DFT-PBE predicts that AuMnAs [P4/nmm, no. 129] (remark: not the ground state) has a cell volume per atom of 18.0 Å³/atom. rigid-ion Morse (force field) gives MgNiTi2O6 [R3, no. 146] a cell volume per atom of 10.5 Å³/atom. DFT-PBEsol predicts that In2B2P3As [Pm, no. 6] has a cell volume per atom of 18.3 Å³/atom. DFT-PBEsol gives Y7AlN8 [Cm, no. 8] a cell volume per atom of 16.0 Å³/atom. r2SCAN+D3(BJ) gives Mo4S7Se [Cm, no. 8] (biaxially strained by -0.8% in the (100) plane) a cell volume per atom of 18.0 Å³/atom. MACE-MPA-0 (machine-learned potential) gives Ni2Cu3 [C2/m, no. 12] (-2% [100] uniaxial strain) a cell volume per atom of 11.4 Å³/atom. When HfO2 (P21/c) is measured, the volume is 11.53 Å³/atom (diffraction). MACE-MPA-0+D3(BJ) (machine-learned potential) gives monoclinic HfO2 [P2_1/c, no. 14] a cell volume per atom of 11.6 Å³/atom. Experimentally, Mn2B (I4/mcm) has a volume of 9.29 Å³/atom (diffraction). DFT-PBE predicts that Mn2B [I4/mcm, no. 140] has a cell volume per atom of 8.9 Å³/atom. SevenNet-l3i5 (machine-learned potential) predicts that Zr4CdSnC2 [P-6m2, no. 187] has a cell volume per atom of 18.6 Å³/atom. AM05 gives BaSr2Sn3O9 [P4/mmm] a cell volume per atom of 13.9 Å³/atom. PBE+D3(BJ) predicts that TaSbCl [P3m1, no. 156] (under an applied pressure of 6 GPa) has a cell volume per atom of 19.7 Å³/atom. GFN1-xTB (tight binding) gives CuAgCl2 [P-4m2, no. 115] (under an applied pressure of 1 GPa) (remark: doubtful: it relaxed to a cell whose proportions differ from the given one's by over 8%) a cell volume per atom of 23.4 Å³/atom. DFT (r2SCAN) predicts that NdGa3 [Pm-3m, no. 221] has a cell volume per atom of 20.3 Å³/atom. DFT (r2SCAN) gives Si3C2Ge [P3m1] a cell volume per atom of 13.1 Å³/atom. r2SCAN+rVV10 predicts that SeS2 [C2, no. 5] (biaxially strained by +2% in the (010) plane) has a cell volume per atom of 25.7 Å³/atom. As measured, Ca2NH (Fd-3m) has a volume of 16.28 Å³/atom (293 K, diffraction). DFT-PBEsol gives Ca2NH [P-3m1] a cell volume per atom of 15.8 Å³/atom. DFT-PBEsol gives CdZnSSe [P3m1, no. 156] (biaxially strained by -2.25% in the (0001) plane) a cell volume per atom of 23.2 Å³/atom. PET-OMat-S (machine-learned potential) gives Ni3In2Sb2 [Cm, no. 8] a cell volume per atom of 18.2 Å³/atom. In the lab, unstrained AlSb (F-43m) shows a volume of 28.86 Å³/atom (diffraction). TPSS predicts that AlSb (biaxially strained by +1.6% in the (001) plane) has a cell volume per atom of 30.4 Å³/atom. PET-OMAD-S (machine-learned potential) gives InGa2N3 [Cmc2_1, no. 36] (-1.5% [100] uniaxial strain) a cell volume per atom of 12.6 Å³/atom. When unstrained MgCr2O4 (Fd-3m) is measured, the volume is 10.33 Å³/atom (diffraction). DFT-PBE gives MgCr2O4 [Cmc2_1, no. 36] (+1% [001] uniaxial strain) a cell volume per atom of 9.6 Å³/atom. PET-MAD-S 1.6+D3(BJ) (machine-learned potential) predicts that Mg6SeSTe4 [C222, no. 21] has a cell volume per atom of 29.8 Å³/atom. rev-vdW-DF2 gives Mo2O5 [Cmmm, no. 65] a cell volume per atom of 13.1 Å³/atom. GFN1-xTB (tight binding) predicts that Ga2InAlP4 [P3m1, no. 156] (P3m1 ordering, 30% unlike pairs) has a cell volume per atom of 23.0 Å³/atom. PW91 gives GeSi2 [P3m1, no. 156] a cell volume per atom of 21.5 Å³/atom. When MnSe (P63mc) is measured, the volume is 24.70 Å³/atom (diffraction). PET-OMat-S (machine-learned potential) gives NiAs-type MnSe [P6_3/mmc, no. 194] a cell volume per atom of 19.1 Å³/atom. When Rb2MnS2 (Ibam) is measured, the volume is 29.44 Å³/atom (diffraction). DFT-PBE gives Rb2MnS2 [Ibam] (remark: not the ground state) a cell volume per atom of 30.5 Å³/atom. DFT-PBEsol predicts that AuCuSn2 [P-3m1, no. 164] has a cell volume per atom of 20.6 Å³/atom. DFT-PBE predicts that CsSnClI2 [Pmmm, no. 47] (-1.5% [010] uniaxial strain) has a cell volume per atom of 43.5 Å³/atom. As measured, unstrained CdS (P63mc) has a volume of 25.12 Å³/atom (diffraction). Stillinger-Weber (force field) predicts that greenockite (CdS) (biaxially strained by -2.4% in the (11-20) plane) has a cell volume per atom of 24.0 Å³/atom. Experiment gives NaVS2 (R3m) a volume of 16.98 Å³/atom (diffraction). DFT-PBE predicts that O3-NaVS2 [R-3m, no. 166] has a cell volume per atom of 18.2 Å³/atom. DFT-PBEsol predicts that LiNaCl2 [R-3m] (at 9 GPa) has a cell volume per atom of 15.8 Å³/atom.